Computed values

At the r2SCAN+D3(BJ)-ATM level, BeCd2O3(110) surface (Cmc21) (10.0 Å film) shows an ionization energy of 5.43 eV.
According to rVV10, SbSeCl (R-3m) has a cell volume per atom of 28.8 Å3/atom.
At the r2SCAN meta-GGA level, the (010) surface of monoclinic Cu2SiS3 (Cc) (16.6 Å film) (remark: doubtful: it includes the strain energy of another functional's geometry) shows an E_surf of 0.48 J m⁻².
According to DFT (PBEsol), Ga substituting for Pt (Ga_Pt) in PtNi3 (Cmmm) (1 in 8) has a ΔE_sub of -0.99 eV.
At the r2SCAN meta-GGA level, Si substituting for O (Si_O) (site 1 of 2) in CaNi4O8 (R-3m) (1 in 16) (remark: doubtful: a label or description may not fit the structure that was computed) shows a ΔE_sub of -4.38 eV.
At the DFT-LDA level, the (100) surface of Mg2Ga2Al3 (C2/m) (14.2 Å film) (remark: doubtful: it includes the strain energy of another functional's geometry) shows an E_surf of 0.86 J m⁻².
According to r2SCAN+rVV10, a neutral Rh-on-Mo antisite (Rh_Mo) (site 3 of 3) in Mo3Rh5 (Amm2) (32-atom cell) has a N(E) within ~0.4 eV of EF of 0.769 states/eV per atom.
At the r2SCAN+D3(BJ) level, HfZrMo4O16 (C2/m) shows a cell volume per atom of 14.4 Å3/atom.
According to DFT-LDA, a 2D sheet of Zr2Sn3Se10 (C2/m) (2 layers) has a theoretical band-gap energy of 0.48 eV.
According to TM, RbMgRhCl6(11-20) surface (P312) (9.4 Å film) (remark: doubtful: it includes the strain energy of another functional's geometry) has an E_surf of 0.42 J m⁻².
According to HSE06 hybrid DFT, Ca2MgAg4Al3 (P-4m2) has a formation energy per atom of -0.21 eV atom⁻¹.
At the DFT (PBEsol) level, ZrTiO4 (P-421m) shows a theoretical smallest direct gap of 2.460 eV. In the lab, ZrTiO4 (alloy, Pbcn) shows a band gap of 3.65 eV (diffuse reflectance at room temperature).
At the DFT (PBEsol) level, Hf5Te4 (I4/m) shows a cell volume per atom of 23.3 Å3/atom.
At the DFT-LDA level, ordered Cd0.75Zn0.25Te (Cm) shows an electron band mass of 0.06 m_e.
At the BEEF-vdW level, LaTeSe2O(100) surface (P4/nmm) (6.2 Å film) (remark: doubtful: it includes the strain energy of another functional's geometry) shows an E_surf of 0.57 J m⁻².
At the DFT (PBEsol) level, ScV4Ru5(101) surface (P4/mmm) (11.8 Å film) shows an E_surf of 2.81 J m⁻².